DFT results

Within DFT-LDA, Si4GeCSn2 [Cm, no. 8] (-0.75% biaxial strain parallel to (001)) is found to have a calculated band gap of 0.00 eV.

ZrSiTe [P4/nmm, no. 129] was studied in PBE+D3(BJ), where its compression modulus equals 88 GPa. Measurements on it find a bulk modulus of 40.9 GPa (single crystal, high-pressure single-crystal X-ray diffraction).